Calculated properties

Task: estimate the r2SCAN+U result for CaFeP₄O₁₂ [C2/c].
Answer: volume 13.0 Å³/atom

Q: What does r2SCAN+rVV10 give for C₁₆H₁₄N₂O [P1̄]?
A: The volume is 9.1 Å³/atom.

Task: estimate the r²SCAN result for TiFe₂Pt [P4/mmm].
Answer: volume 13.6 Å³/atom

Q: What does r2SCAN+U give for Na₂Fe(AsO₄)(CO₃) [P2₁/m]?
A: The volume is 13.2 Å³/atom.

Q: What does r2SCAN+U+rVV10 give for NaLiFeI₅ [C2/c]?
A: The volume is 36.8 Å³/atom.

Task: estimate the r²SCAN result for KAlB₁₄ [Imma].
Answer: volume 8.1 Å³/atom

Q: What does r²SCAN give for Ho [Fm-3m]?
A: The volume is 30.9 Å³/atom.
In the lab, Ho (P63/mmc) shows a volume of 31.12 Å³/atom (diffraction).

Task: estimate the r²SCAN result for Mg₂Ni₃Ir [P6₃/mmc].
Answer: volume 13.5 Å³/atom

Task: estimate the r2SCAN+U result for FrMo(SO₄)₂ [P3̄].
Answer: volume 16.4 Å³/atom

Task: estimate the r2SCAN+rVV10 result for C₈H₁₆Cu₄I₄S₄ [P4/n].
Answer: volume 13.9 Å³/atom

Q: What does r²SCAN give for Sr₂YIrO₆ [Fm3̄m]?
A: The volume is 14.0 Å³/atom.

Task: estimate the r²SCAN result for RhPtAgSn [F-43m].
Answer: volume 16.4 Å³/atom

Task: estimate the r²SCAN result for ScTiPt₆ [P4/mmm].
Answer: volume 15.4 Å³/atom

Task: estimate the r²SCAN result for Ra₂CaRuO₆ [Fm3̄m].
Answer: volume 15.0 Å³/atom

Q: What does r2SCAN+rVV10 give for La4Ge2AsCl [I4/mmm]?
A: The volume is 29.0 Å³/atom.

Q: What does r2SCAN+U give for ZnFeGe₂O₆ [C2/c]?
A: The volume is 11.3 Å³/atom.

Task: estimate the r²SCAN result for YCoRh₂Ga₄ [R3̄m].
Answer: volume 15.9 Å³/atom

Task: estimate the r²SCAN result for YRhInGa₄ [P4/mmm].
Answer: volume 18.9 Å³/atom

Task: estimate the r²SCAN result for BaRh₂SnSb [P4/nmm].
Answer: volume 23.2 Å³/atom

Task: estimate the r²SCAN result for V₆IrAl [Pm3̄].
Answer: volume 13.5 Å³/atom

Task: estimate the r²SCAN result for LiCuHfSeS₂ [Cmcm].
Answer: volume 19.0 Å³/atom

Task: estimate the r²SCAN result for BaCd(SeO₄)₂ [R3̄].
Answer: volume 14.7 Å³/atom

Q: What does r²SCAN give for Hf2MoNi [Fm-3m]?
A: The volume is 16.9 Å³/atom.

Q: What does r2SCAN+U+rVV10 give for Rb₃Cu₂Cl₇ [Ccce]?
A: The volume is 26.0 Å³/atom.
In the lab, it shows a volume of 26.95 Å³/atom (diffraction).

Task: estimate the r²SCAN result for SrCu₄In₂ [I4/mcm].
Answer: volume 18.5 Å³/atom

Q: What does r²SCAN give for Hf2CuIn [I4/mmm]?
A: The volume is 18.9 Å³/atom.

Task: estimate the r²SCAN result for MnPd₆Ga₃ [P2₁/m].
Answer: volume 14.7 Å³/atom

Q: What does r²SCAN give for Y₆Mg₃Zn [P2₁/m]?
A: The volume is 27.8 Å³/atom.

Task: estimate the r2SCAN+rVV10 result for K₂BaGeSe₄ [I4̄2m].
Answer: volume 29.7 Å³/atom

Task: estimate the r²SCAN result for Pt2CuGa [I4/mmm].
Answer: volume 13.9 Å³/atom

Task: estimate the r2SCAN+rVV10 result for Ca8AuBi5 [I-4].
Answer: volume 31.0 Å³/atom

Q: What does r²SCAN give for ScRhPt₆ [P4/mmm]?
A: The volume is 15.4 Å³/atom.